Compound & Space group & Case & Theory & Remark & Result & observed \\
\hline
LiAsSe$_{2}$ & Cc, No. 9 & (0 1 0) facet, 13.5 Å film & revPBE+D3(BJ) & - & calculated E$_{gap}$ 0.65 eV & bulk LiAsSe2 (Cc): band gap = 1.06 eV (powder) \\
TiVO$_{4}$ & Cmmm, No. 65 & (0 1 0) facet, 13.1 Å film & GGA-PBEsol & - & mean density of states in a window of roughly ±0.2 eV centred on E$_{F}$ 0.381 states/eV per atom; DOS spin polarization near E$_{F}$ 99.93 %; maximum site-projected spin moment 1.053 Bohr magnetons & - \\
ordered GaSe$_{0.25}$S$_{0.75}$ & P3m1, No. 156 & neutral S-site vacancy (site 1 of 3), under -0.8% of biaxial strain in the (0001) plane, 32-atom cell & rev-vdW-DF2 & - & mean outward relaxation of the nearest neighbours around the defect -0.160 Å; maximum host-atom displacement 0.162 Å & - \\
AlF3 & - & sheet & LDA & - & electron affinity (EA) 2.28 eV & - \\
LiFeAs & P4/nmm & (100) surface, 9.3 Å film & GGA-PBE & doubtful & specific surface energy 1.41 J/m² & - \\
Ge$_{3}$Br$_{2}$I$_{4}$ & P$\bar{3}$m1, No. 164 & neutral Ge-site vacancy (next to 6 Br), 36-atom cell, from the pure elements & rev-vdW-DF2 & - & formation energy E$_{f}$ 2.29 eV & - \\
ordered W$_{0.5}$Mo$_{0.5}$O$_{2}$ & P$\bar{6}$m2, No. 187 & Hf atom occupying a W lattice site, 1 in 4 & PBE+D3(BJ) & doubtful & net spin magnetization integrated over the cell 0.113 Bohr magnetons; maximum site-projected spin moment 0.016 Bohr magnetons & - \\
W$_{2}$Mo$_{2}$S$_{3}$Se$_{5}$ & P3m1, No. 156 & neutral Se-on-W antisite (next to 3 S and 3 Se), 36-atom cell, from the pure elements & GGA-PBE & doubtful: it includes the strain energy of another functional's geometry & formation energy E$_{f}$ 5.57 eV & - \\
TaVRu$_{2}$ & P4/mmm, No. 123 & (1 1 0) facet, 4.1 Å film & GGA-PBEsol & - & electron work function 4.55 eV & - \\
Y$_{2}$In$_{2}$Ga$_{3}$AlN$_{8}$ & Pm, No. 6 & - & GGA-PBE & - & theoretical density 5.491 g cm⁻³; mean NN distance 2.022 Å; a 5.970 Å; b lattice parameter 3.439 Å; lattice constant c 11.13 Å; conventional unit cell angle β 90.19 deg & - \\
BaAg$_{2}$O$_{2}$ & I4$_{1}$/amd, No. 141 & neutral Ba-site vacancy, 30-atom cell, from the pure elements & r²SCAN & - & formation energy E$_{f}$ 6.85 eV & - \\
iron(II) bromide & - & 2D sheet & GGA-PBEsol & - & electron work function 5.06 eV & - \\
La$_{2}$Sb & I4/mmm, No. 139 & - & SevenNet-0 (machine-learned potential) & - & E$_{form}$ -0.92 eV/atom & formation enthalpy = -293.8 kJ/mol (300 K, direct-reaction isoperibol calorimetry) \\
ZrGeSi4N8 & C2/m & - & GFN1-xTB (tight binding) & - & effective mass of electrons 0.35 m_e & - \\
MgCdHg$_{3}$S$_{5}$ & Imm2, No. 44 & - & r²SCAN & - & a 4.160 Å; b lattice parameter 4.160 Å; lattice constant c 29.10 Å; theoretical density 5.926 g cm⁻³; mean NN distance 2.526 Å; minimum nearest-neighbour distance 2.457 Å & - \\
MoGeSi & Pmn2$_{1}$, No. 31 & neutral Ge-site vacancy (8-fold site), 24-atom cell, from the pure elements & GGA-PBE & - & formation energy E$_{f}$ 2.67 eV & - \\